Simulation summary

Calculations on FeB-type TiSi (Pnma) (+2.4% biaxial strain in the (001) plane) with PBEsol yield a cell volume per atom of 15.0 Å³/atom. Calculations on AlBi₃O₆ (R3, rhombohedral) with PBE yield a cell volume per atom of 14.6 Å³/atom. In the lab, unstrained MnS (F-43m) shows a volume of 21.95 Å³/atom (diffraction). With SevenNet-0 (machine-learned potential), we obtain for manganous sulfide (Cmc2₁, orthorhombic) (under uniaxial strain of +1% in the [001] direction) (remark: doubtful) a cell volume per atom of 22.6 Å³/atom. With r2SCAN, we obtain for Al₂Ga₃InN₆ (Cm, monoclinic) ((001)-plane biaxial strain: +2%) a cell volume per atom of 12.0 Å³/atom. With PET-OMAD-S (machine-learned potential), we obtain for C15 lanthanum dialuminide (at 6 GPa) a cell volume per atom of 19.9 Å³/atom. With PET-OMat-S (machine-learned potential), we obtain for AgInV2O6 (P4/mmm) (at 4 GPa) a cell volume per atom of 11.2 Å³/atom. With RPBE, we obtain for Pb₃SSeTe (I4mm, tetragonal) a cell volume per atom of 33.1 Å³/atom. Calculations on PbZn2SeTe2 (Imm2) with PBEsol yield a cell volume per atom of 31.1 Å³/atom. When Bi2O2Se (I4/mmm) is measured, the volume is 18.49 Å³/atom (diffraction). With PBEsol, we obtain for bismuth oxyselenide (I4/mmm, tetragonal) a cell volume per atom of 18.2 Å³/atom. With GFN1-xTB (tight binding), we obtain for GeSi9 (R3m) (-0.75% biaxial strain in the (0001) plane) a cell volume per atom of 22.0 Å³/atom. With r2SCAN, we obtain for NbZr₂Hf₂C₃N₂ (Imm2, orthorhombic) ((100)-plane biaxial strain: -4.5%) a cell volume per atom of 11.3 Å³/atom. Calculations on ZnCdSeTe (P3m1, trigonal) ((101̄0)-plane biaxial strain: -1.5%) with PBE yield a cell volume per atom of 29.0 Å³/atom. Calculations on HgPb₂Cl₆ (I4/mmm, tetragonal) with r2SCAN yield a cell volume per atom of 27.8 Å³/atom. Calculations on Ga6AlP2As5 (Cm) with PBE yield a cell volume per atom of 22.9 Å³/atom. Calculations on Ru₃CoSi₈ (Cmmm, orthorhombic) with MACE-MPA-0 (machine-learned potential) (remark: doubtful: it relaxed to a cell whose proportions differ from the given one's by over 8%) yield a cell volume per atom of 13.8 Å³/atom. Calculations on PbTi₂Ba₃O₉ (Amm2, orthorhombic) with SevenNet-l3i5 (machine-learned potential) yield a cell volume per atom of 14.3 Å³/atom. Calculations on Zn2SSe (P-4m2) with PET-OMat-S (machine-learned potential) yield a cell volume per atom of 21.9 Å³/atom. With PBE, we obtain for CuAu-ordered GaInSb₂ a cell volume per atom of 33.3 Å³/atom. Calculations on NbHf₂Sc (Pmm2, orthorhombic) ((001)-plane biaxial strain: -1.5%) with MACE-MPA-0 (machine-learned potential) yield a cell volume per atom of 21.1 Å³/atom. Calculations on NbTa₂HfO₈ (Imm2, orthorhombic) ((100)-plane biaxial strain: +1.6%) with r2SCAN yield a cell volume per atom of 12.3 Å³/atom. With PET-MAD-S 1.6 (machine-learned potential), we obtain for epsilon-iron monosilicide ((111)-plane biaxial strain: +1%) a cell volume per atom of 10.9 Å³/atom. With PBE, we obtain for Sn₂CuCo (P3̄m1, trigonal) ((112̄0)-plane biaxial strain: -2.4%) a cell volume per atom of 18.1 Å³/atom. As measured, LiPd2Sn (Fm-3m) has a volume of 15.36 Å³/atom (diffraction). With optB88-vdW, we obtain for LiPd2Sn (Fm-3m) a cell volume per atom of 16.0 Å³/atom. When ZrC (Fm-3m) at ambient pressure is measured, the volume is 12.98 Å³/atom (298 K, diffraction). With PET-OMat-S (machine-learned potential), we obtain for zirconium(IV) carbide (P6₃/mmc, hexagonal) (at 5 GPa) a cell volume per atom of 12.8 Å³/atom. With PBEsol, we obtain for In₃Ni (Immm, orthorhombic) a cell volume per atom of 20.5 Å³/atom. When ZnS (P63mc) is measured, the volume is 19.81 Å³/atom (4-layer polytype, diffraction). Calculations on 4H-ZnS (P63mc) (started as P63mc (form 2)) with PBEsol yield a cell volume per atom of 19.2 Å³/atom. Experimentally, MgGd (Pm-3m) has a volume of 27.96 Å³/atom (diffraction). With PBEsol, we obtain for CsCl-type MgGd a cell volume per atom of 27.0 Å³/atom. With PBE+U, we obtain for Mn₂K₂Si₂O₇ (P3̄1m, trigonal) a cell volume per atom of 12.6 Å³/atom. In experiments on TiCu (P4/nmm), the volume is 14.22 Å³/atom (diffraction). Calculations on TiCu (P4/nmm) with PBE yield a cell volume per atom of 14.5 Å³/atom. Calculations on ZnC₂Se₂ (Pc, monoclinic) with LDA yield a cell volume per atom of 14.8 Å³/atom. With PBEsol, we obtain for VNbTi₂O₈ (Pmmm, orthorhombic) ((100)-plane biaxial strain: +1%) a cell volume per atom of 10.7 Å³/atom. With PBE, we obtain for HfSi2O6 (C2) a cell volume per atom of 15.3 Å³/atom.